Simulation summary

When MgSc2O4 (Fd-3m) is calculated with Slack's formula on r2SCAN's elastic constants, the lattice thermal conductivity estimated with the Slack equation at 300 K is 12.6 W m-1 K-1.
When Zn₃Ga (Pm3̄m, no. 221) is calculated with DFT (r2SCAN), the calculated band gap Eg is 0.00 eV.
We ran DFT (r2SCAN) on MnCu5 (C2/m) and found that its bulk modulus B is 145 GPa.
When CdBeSi₂N₄ (I4̄, no. 82) is calculated with diffusion Monte Carlo on cohesion (with LDA's fixed nodes, against r2SCAN), the cohesive energy correction ΔE_coh from diffusion quantum Monte Carlo is -0.01 eV per atom.
We ran DFT (r2SCAN) on the (001) La₂CuAu₂ surface (C2/m, no. 12) and found that its surface energy per unit area is 0.86 J/m^2.
We ran DFT (r2SCAN) on the (112) Hf₂Ni surface (I4/mcm, no. 140) (spin polarization neglected) and found that its E_vac − EF is 3.78 eV.
We ran DFT (r2SCAN) on Sr₃AlN₃ (P6₃/m, no. 176) and found that its bulk modulus B is 63 GPa.
We ran DFT (r2SCAN) on the (121) ZnGaAlO₄ surface (Imma, no. 74) (remark: may be polar) and found that its surface energy per unit area is 1.73 J/m^2.
When Ca3Mn2Ge3O12 (I41/a) is calculated with r2SCAN+U, the density is 4.53 g cm⁻³ and the energy above the convex hull of competing phases is -32 meV/atom. Measurements on Ca3Mn2Ge3O12 (garnet, Ia-3d) find a density of 4.54 g/cm³ (X-ray density).
When the (11-23) surface of Zr2NiAl3 (R-3m) is calculated with DFT (r2SCAN), the surface energy per unit area is 1.92 J/m^2.
When CdAsP (C2, no. 5) is calculated with r2SCAN+rVV10, the volume is 23.4 Å^3/atom.
We ran r2SCAN+DMFT at 600 K on lithium ruthenate (Li₂RuO₃) (C2/m, no. 12) and found that its magnetic-ion contribution to the states at the poorer edge of the DMFT gap (0 if there is no gap or a wide band sets it) is 0.00 %.
We ran DFT (r2SCAN) on W₃Mn₂₀C₆ (R3̄m, no. 166) and found that its bulk modulus B is 144 GPa.
We ran r2SCAN+rVV10 on the (011̄8) Rb₆Au₂Se surface (R3̄m, no. 166) and found that its E_vac − EF is 1.75 eV.
We ran DFT (r2SCAN) on MgNi₂Si₂ (I4/mmm, no. 139) and found that its magnetic moment per atom is 0.00 Bohr magnetons per atom.
When the (011) Fe₃Pd₁₃ surface (Amm2, no. 38) is calculated with DFT (r2SCAN), the surface energy per unit area is 1.72 J/m^2.
When Ba₄BiAsO (I4mm, no. 107) is calculated with hybrid DFT (HSE06), the calculated smallest direct gap is 1.12 eV.
When TiMnPt2 (I4/mmm) is calculated with DFT (r2SCAN), the volume is 15.0 Å^3/atom.
When HfIrSn (P6̄2m, no. 189) is calculated with DFT (r2SCAN), the magnetic moment per atom is 0.00 Bohr magnetons per atom.
When cubic Laves phase SrAl₂ is calculated with DFT (r2SCAN), the calculated band gap Eg is 0.00 eV.
We ran DFT (r2SCAN) on trimanganese silicide (Mn₃Si) (Fm3̄m, no. 225) and found that its largest local moment is 3.08 μB, its μ_0M_s is 0.259 T, its magnitude of the spin polarisation of the Fermi-level density of states is 100 % and its magnetic energy difference ΔE = E_other − EFM (lowest-energy other order) is -124 meV per magnetic atom. Experimentally, Mn3Si (Fm-3m) has an ordered moment of 0.19 μB (DO3, for Mn, A,C site).
When ZnGaAsS (R3m, no. 160) is calculated with AMSET (on r2SCAN's bands), the electron mobility in the cell is 824.5 cm²/(V s) and the μh in the photovoltaic cell is 227.1 cm²/(V s).
When DyCo₃B₂ (P6/mmm, no. 191) is calculated with DFT (r2SCAN), the volume is 10.7 Å^3/atom. In experiments on it, the volume is 11.13 Å³/atom (diffraction).
When YbSn (P4/mmm, no. 123) is calculated with r2SCAN+rVV10, the calculated band gap Eg is 0.00 eV.